First-principles data

PBEsol gives tetragonal Hf2CO [No. 123] a volume of 11.8 Å³ per atom.

vdW-DF-C09 predicts that orthorhombic CuPt3 [No. 47] has a volume of 14.3 Å³ per atom.

optB88-vdW gives cubic CaMgAgY [No. 216] a volume of 25.4 Å³ per atom.

PBEsol gives Pb3O4 [Pbam] (+0.75% biaxial strain in the (100) plane) a volume of 16.8 Å³ per atom. In experiments on unstrained Pb3O4 (P42/mbc), the volume is 18.20 Å³/atom (293 K, diffraction).

LDA gives orthorhombic HfZrPd2 [No. 47] a volume of 17.4 Å³ per atom.

SevenNet-0 (machine-learned potential) gives Sb2CrO2Se3 [I4/mmm] a volume of 18.3 Å³ per atom.

r2SCAN+D3(BJ) gives monoclinic CaMgAu2 [No. 12] a volume of 21.2 Å³ per atom.

HSEsol gives monoclinic Cu2ZrTe3 [No. 12] (under an applied pressure of 6 GPa) a volume of 22.1 Å³ per atom.

SevenNet-l3i5 (machine-learned potential) gives orthorhombic NbRuIrCu [No. 47] (remark: doubtful: it relaxed to a cell whose proportions differ from the given one's by over 8%) a volume of 14.7 Å³ per atom.

r2SCAN+D3(BJ) gives Al4S4IClBr2 [P1] a volume of 27.1 Å³ per atom.

HSE06 gives omega-phase Zr a volume of 23.0 Å³ per atom. Experiment gives Zr (Im-3m) a volume of 23.72 Å³/atom (diffraction).

r2SCAN gives LaCuPb [P63mc] a volume of 25.5 Å³ per atom.

r2SCAN predicts that monoclinic La2Al2S [No. 12] has a volume of 25.8 Å³ per atom.

PET-OMat-S (machine-learned potential) gives tetragonal Ag2InBS4 [No. 82] ((001) in-plane biaxial strain of +2%) a volume of 20.8 Å³ per atom.

SOGGA gives monoclinic Si5C2Ge3 [No. 8] a volume of 15.8 Å³ per atom.

PBEsol gives L12 TiAl3 (under uniaxial strain of +0.5% in the [110] direction) a volume of 15.5 Å³ per atom.

HSE06 predicts that orthorhombic RuCoAl [No. 63] ((001) in-plane biaxial strain of +0.8%) has a volume of 13.4 Å³ per atom.

PBEsol gives BaEu4Ca [P4/mmm] a volume of 41.3 Å³ per atom.

PBEsol predicts that trigonal ScAl5N6 [No. 157] has a volume of 11.0 Å³ per atom.

LDA predicts that LaRh2Si2C [I4/mmm] has a volume of 15.7 Å³ per atom.

MS-PBEl predicts that rhombohedral GaB [No. 160] has a volume of 12.2 Å³ per atom.

r2SCAN gives monoclinic Sn3SiGe4 [No. 8] (under an applied pressure of 2 GPa) a volume of 26.1 Å³ per atom.

LDA gives monoclinic Na2YBiTe2Se2 [No. 10] a volume of 27.9 Å³ per atom.

r2SCAN predicts that rhombohedral C2Si3Ge5 [No. 160] has a volume of 17.6 Å³ per atom.